Simulation summary

Measurements on MgLa2TiO6 (P21/c) find a volume of 12.10 Å³/atom (diffraction). According to r2SCAN, the magnesium lanthanum titanium oxide MgLa2TiO6 (#12) has a V/N of 12.2 Å^3/atom.
At the MS1 level, ZrAuZnSn (Pmmm) shows a V/N of 18.6 Å^3/atom.